We ran DFT-r2SCAN on In_Si (site 2 of 3) in La₂TiIr₃Si₄ in C222 (site fraction 1/12) and found that its unit-cell parameter a is 5.979 Å, its unit cell dimension b is 5.952 Å, its lattice constant c is 10.40 Å, its mean distance between the dopant and its 4 nearest neighbours is 2.641 Å and its change in average atomic volume is 1.768 %.
We ran DFT-r2SCAN on Si substituting for In (site 3 of 5) in In5Ga2P3Sb4 in Cm (1 in 15) and found that its unit-cell parameter a is 7.508 Å, its unit cell dimension b is 4.344 Å, its lattice constant c is 25.13 Å, its mean distance between the dopant and its 4 nearest neighbours is 2.591 Å and its change in average atomic volume is -0.981 %.
We ran DFT-r2SCAN on BaAl₂Te₄ in P4/nbm and found that its unit-cell parameter a is 8.652 Å and its lattice constant c is 6.741 Å. Measurements on it find a = 8.516, c = 6.713 Å (diffraction).
When Sr₂CaSnTe₄ in P2/m is calculated with DFT-r2SCAN, the unit-cell parameter a is 8.031 Å, the unit cell dimension b is 4.631 Å and the lattice constant c is 8.046 Å.
When S_N in Sc₄Ge₂N in I4/mmm (site fraction 1/5) is calculated with DFT-r2SCAN, the unit-cell parameter a is 4.311 Å, the lattice constant c is 14.25 Å, the mean distance between the dopant and its 6 nearest neighbours is 2.367 Å and the change in average atomic volume is 3.532 %.
When N substituting for S (site 2 of 2) in Al2S2ClBr in Cm (1 in 12) is calculated with r²SCAN+D3(BJ), the unit-cell parameter a is 13.68 Å, the unit cell dimension b is 3.641 Å, the lattice constant c is 6.629 Å, the mean distance between the dopant and its 3 nearest neighbours is 1.898 Å and the change in average atomic volume is -1.780 %.
When Cd_Zn in ZnAl₂Te₄ in P-42m (site fraction 1/4) is calculated with DFT-r2SCAN, the unit-cell parameter a is 5.962 Å, the lattice constant c is 6.160 Å, the mean distance between the dopant and its 4 nearest neighbours is 2.814 Å and the change in average atomic volume is 1.559 %.
When Au_Cu (site 1 of 2) in La₃Cu₂BiO₈ in P4mm (site fraction 1/4) is calculated with DFT-r2SCAN, the unit-cell parameter a is 4.013 Å, the lattice constant c is 12.60 Å, the mean distance between the dopant and its 4 nearest neighbours is 2.063 Å and the change in average atomic volume is 1.883 %.
When Sb_Sn in ordered Sn₀.₁₂₅Si₀.₈₇₅ in I-42m (site fraction 1/4) is calculated with DFT-r2SCAN, the unit-cell parameter a is 5.601 Å, the lattice constant c is 11.02 Å, the mean distance between the dopant and its 4 nearest neighbours is 2.605 Å and the change in average atomic volume is -0.211 %.
When KTlS in P2₁/m is calculated with DFT-HSE06, the unit-cell parameter a is 6.177 Å, the unit cell dimension b is 4.569 Å and the lattice constant c is 7.558 Å.
We ran DFT-PBEsol on PuRh₂Si₂ in I4/mmm (remark: not the ground state) and found that its unit-cell parameter a is 3.996 Å and its lattice constant c is 10.07 Å.
We ran DFT-HSE06 on Br substituting for Cl (next to 1 V) in K2VCl3F in Immm (1 in 15) (remark: not the ground state) and found that its unit-cell parameter a is 4.162 Å, its unit cell dimension b is 5.010 Å, its lattice constant c is 16.19 Å, its average distance from the dopant site to its nearest neighbor is 2.683 Å and its change in average atomic volume is 0.804 %.